Crystal	Symmetry	System	Method	Remark	Result	expt.
PbFeO$_{2}$	P4/mmm, no. 123	-	PET-OMat-S (machine-learned potential)	without LO-TO splitting	top zone-centre optical mode 222 cm-1	-
Ti$_{3}$Al$_{5}$	Pmmm, no. 47	(001) in-plane biaxial strain of -1.5%	rSCAN	-	electronic density of states near the Fermi level (within about 0.2 eV) 0.536 states/eV per atom	-
Sn2SSe	Pmn21	+1% biaxial strain in the (010) plane	LDA	-	calculated band-gap energy 0.66 eV	-
ilmenite-type MgSiO$_{3}$	-	(0001) in-plane biaxial strain of +3%	PW91	-	min. optical phonon freq. at Γ (imag. as negative) 271.6 cm-1	-
TiPd$_{2}$Ag	Fm$\bar{3}$m, no. 225	-	PET-OMAD-S (machine-learned potential)	-	ΔH$_{f}$ -0.37 eV/atom	-
OsRh$_{3}$B$_{8}$	Amm2, no. 38	-	LDA	-	cell volume per atom 8.9 Å³ per atom	-
BN	Fmm2	at 1 GPa	LDA	-	min. optical phonon freq. at Γ (imag. as negative) 748.1 cm-1	-
Zr$_{2}$Co$_{2}$In	P4/mbm, no. 127	[100] axis strained by +3%, remaining dimensions unchanged	PBEsol	-	E$_{strain}$ 9.191 meV atom⁻¹; stress along the uniaxial loading direction (positive for tension) 5.758 GPa	-
BaSrTiSnO6	F-43m	-4.5% biaxial strain in the (001) plane, other dimensions held	PET-MAD-S 1.6 (machine-learned potential)	-	E$_{strain}$ 77.92 meV atom⁻¹; average in-plane stress (σ$_{xx}$ + σ$_{yy}$)/2 (tensile > 0) -24.12 GPa	-
PbSnSSe	P4/mmm, no. 123	+2% [110] uniaxial strain	PET-OMat-S (machine-learned potential)	without LO-TO splitting	top zone-centre optical mode 95 cm-1	-
Zn2PI	P3m1	-	PBE+D3(BJ)	-	min. optical phonon freq. at Γ (imag. as negative) 43.35 cm-1	-
TiW$_{3}$	Cmmm, no. 65	-	revTPSS	-	electronic density of states near the Fermi level (within about 0.2 eV) 0.752 states/eV per atom; avg. Fermi velocity v$_{F}$ 4.790 10⁵ m/s	-
InAuNiSn	P3m1, no. 156	-	PBEsol	-	ρλ figure of merit for basal-plane transport 7.618 10⁻¹⁶ Ω m²; c-axis resistivity scaling figure of merit (ρ$_{0λ}$) 14.99 10⁻¹⁶ Ω m²	-
CoCu	P$\bar{6}$m2, no. 187	+1.6% [11$\bar{2}$0] uniaxial strain	PBE	-	electronic density of states near the Fermi level (within about 0.2 eV) 0.988 states/eV per atom; avg. Fermi velocity v$_{F}$ 3.169 10⁵ m/s; DOS spin polarization near E$_{F}$ -65.15 %; maximum atom-resolved spin moment 1.613 Bohr magnetons	-
As	-	nanosheet, +3% in-plane uniaxial strain perpendicular to the shortest lattice vector, other dimensions fixed	revTPSS	-	ionisation energy 4.62 eV	-
ordered Sn$_{0.5}$Ge$_{0.5}$	P$\bar{3}$m1, no. 164	-	PBEsol	-	ΔH$_{f}$ 0.03 eV/atom	-
ZrAsBr	-	nanosheet, uniaxial strain of -1.2% in the sheet plane, transverse to the shortest primitive vector	LDA	-	average distance from each atom to its closest neighbor 2.648 Å; vertical height h between the lowest and highest atoms 3.238 Å; minimum distance from Zr to its nearest neighbors 2.565 Å; longest Zr–X distance (X = first-shell neighbor) 2.829 Å; in-plane strain perpendicular to the loading direction 0.280 %	-
MoPt$_{5}$	Cm, no. 8	(001) in-plane biaxial strain of +3%	MACE-MPA-0 (machine-learned potential)	-	E$_{strain}$ 16.48 meV atom⁻¹; average in-plane stress (σ$_{xx}$ + σ$_{yy}$)/2 (tensile > 0) 4.779 GPa	-
α-GaPO$_{4}$	-	-	PBE	-	calculated band-gap energy 4.41 eV	band gap 7.1 eV
hcp Ru	P63/mmc	-	rev-vdW-DF2	-	electronic density of states near the Fermi level (within about 0.2 eV) 0.828 states/eV per atom; avg. Fermi velocity v$_{F}$ 6.429 10⁵ m/s	-
rock-salt SrSe	-	-	PBEsol	-	Voigt–Reuss–Hill shear modulus 29.15 GPa; aggregate Young's modulus Y (VRH) 72.01 GPa; elastic stiffness c11 106.5 GPa; elastic stiffness c12 14.66 GPa; elastic stiffness c44 21.32 GPa	-
ordered Cd$_{0.5}$Zn$_{0.5}$S	P3m1, no. 156	(11$\bar{2}$0) in-plane biaxial strain of -3%, no out-of-plane cell relaxation	PBEsol	-	E$_{strain}$ 21.83 meV atom⁻¹; average in-plane stress (σ$_{xx}$ + σ$_{yy}$)/2 (tensile > 0) -5.307 GPa	-
Zn$_{2}$HgS$_{2}$Se	Cm, no. 8	-	HSE06@PBE	-	calculated direct gap E$_{g}$,dir 1.931 eV	-
KLaTe2	R-3m	+2% uniaxial strain along [1-100]	PBE	-	cell volume per atom 40.0 Å³ per atom	unstrained KLaTe2 (R-3m): volume 38.36 Å³/atom (diffraction)